BaCrNiAs2 (I-4m2, No. 119), (100)-plane biaxial strain: +3.6%
functional: PBEsol+DMFT
largest lasting moment of a d shell in the paramagnet: 2.500 μB
largest instantaneous moment of a d shell: 3.119 μB

MgGa2Se3Te (P1, No. 1), +1.5% axial strain in the [010] direction
functional: HSE06
computed band gap: 2.56 eV

CdSnTe2 (R-3m, No. 166)
functional: HSE06
formation energy: -0.34 eV/atom

Ge3Pb5 (P-43m, No. 215)
functional: LDA
computed band gap: 0.00 eV

Pb2Sn2HgS5 (Cm, No. 8), (010)-plane biaxial strain: -0.75%
functional: r2SCAN+rVV10
energy relative to the unstrained cell: 0.935 meV/atom
mean in-plane stress, positive in tension: -0.806 GPa

Zn4Hf4BiSb3 (I4mm, No. 107)
functional: r2SCAN
volume: 21.3 Å³/atom

calcium fluoride (Fm-3m, No. 225), sheared by +1.12% between the [110] and [001] axes
functional: PBEsol
static dielectric constant: 8.1
observed: unstrained CaF2 (fluorite, Fm-3m): static permittivity 6.81 (at 1 MHz)

AlB2-type CrB2 (P6/mmm), +1.5% shear strain between [1-100] and [11-20]
functional: r2SCAN
lowest optical phonon at the zone centre (negative if imaginary): 421.8 cm⁻¹

Co2Si (Fm-3m), +2% biaxial strain in the (001) plane, other dimensions held
functional: PET-OMat-S (machine-learned potential)
energy relative to the unstrained cell: 11.82 meV/atom
mean in-plane stress, positive in tension: 7.471 GPa

LiGeNO (Pmmn, No. 59)
functional: r2SCAN
static dielectric constant: 21.0

BaBi2O4 (C2/m, No. 12), (100) biaxial strain, ε_∥ = +2.4%, ε_⊥ = 0
functional: r2SCAN+D3(BJ)-ATM
energy relative to the unstrained cell: 5.376 meV/atom
mean in-plane stress, positive in tension: 1.770 GPa

HSbS2 (C2/m, No. 12)
functional: rVV10
formation energy: -0.29 eV/atom

NiZnAl (P4_2/mmc, No. 131)
functional: AM05
formation energy: -0.28 eV/atom

AlBP2 (P-4m2, No. 115), under 8 GPa
functional: r2SCAN
computed band gap: 0.71 eV

ZrSiC2 (R3m)
functional: HSE06
computed band gap: 1.44 eV

BaSrZrPdO6 (F-43m)
functional: LDA
static dielectric constant: 26.7

ZrTa3Si4Te4 (I4mm), -1.2% biaxial strain in the (001) plane
functional: r2SCAN+D3(BJ)
lattice constant a: 4.959 Å
lattice constant c: 20.39 Å
density: 8.324 g/cm³
mean distance to the nearest neighbour: 2.664 Å
shortest distance from Zr to its first shell of neighbours: 2.737 Å
longest distance from Zr to its first shell of neighbours: 2.859 Å

KRhS2 (P-3m1, No. 164)
functional: PBEsol
elastic Debye temperature: 362.3 K

BAl2N3 (Cmc2_1, No. 36)
functional: PBEsol
remark: without LO-TO splitting
highest zone-center phonon frequency: 911 cm-1

Pb3GeSSe3 (Cm, No. 8)
functional: r2SCAN
remark: doubtful
hole mass (harmonic mean over directions): 0.192 m_e

Tl2At3 (I4_1/amd, No. 141)
functional: HSE06
computed band gap: 0.00 eV

Li3In (Fm-3m), at 3 GPa
functional: HSEsol
remark: without LO-TO splitting
highest zone-center phonon frequency: 401 cm-1

HgSnSe (P3m1, No. 156)
functional: PBEsol
volume: 26.1 Å³/atom

SnPtS2TeSe (C2/m), +1.2% uniaxial strain along [010]
functional: r2SCAN+D3(BJ)
energy relative to the unstrained cell: 1.095 meV/atom
uniaxial stress, positive in tension: 1.214 GPa

NaScBi2O6 (R3, No. 146)
functional: PBEsol
shear modulus (Hill average): 46.55 GPa
Young's modulus (Hill average): 121.4 GPa
elastic constant C11: 188.7 GPa
elastic constant C12: 93.27 GPa
elastic constant C13: 66.15 GPa

TiRu4Pt (F-43m, No. 216), at the lattice parameters of TiCo4Pt
functional: r2SCAN+rVV10
density of states within about 0.2 eV of the Fermi level: 1.133 states/eV per atom

Ag2Cu3Al2 (C2/m, No. 12)
functional: r2SCAN
lattice constant a: 9.244 Å
lattice constant b: 2.965 Å
lattice constant c: 7.141 Å
density: 7.823 g/cm³
mean distance to the nearest neighbour: 2.546 Å
β of the conventional cell: 93.28 °

zinc-blende BeSe (F-43m), at 20 GPa
functional: PBEsol+D3(BJ)
mean electronic relative permittivity: 6.495
long-wavelength refractive index (mean over directions): 2.549
birefringence (extraordinary less ordinary index): 0.000
observed: BeSe (F-43m) at ambient pressure: electronic permittivity 6.1

Sr2GaNbO6 (I4/m)
functional: PBEsol
remark: doubtful: the cell is unstable against strain in DFT
bulk modulus: 171 GPa

4H-SnS2 (P63mc), +2% biaxial strain in the (0001) plane
functional: rev-vdW-DF2
computed smallest direct gap: 1.095 eV
observed: unstrained SnS2 (CdI2 type (C6), P-3m1): smallest direct gap 2.88 eV (direct transition, optical absorption)

TiAuIn (F-43m, No. 216)
functional: WC
elastic constant C44: 49.78 GPa
Poisson's ratio (Hill average): 0.342
longitudinal speed of sound in a polycrystal: 4.223 km/s
transverse speed of sound in a polycrystal: 2.070 km/s
elastic Debye temperature: 252.7 K

Co4S3OCl4 (P3m1), on the lattice of Ir4S3OCl4
functional: LDA
net magnetic moment: 0.00 μB/atom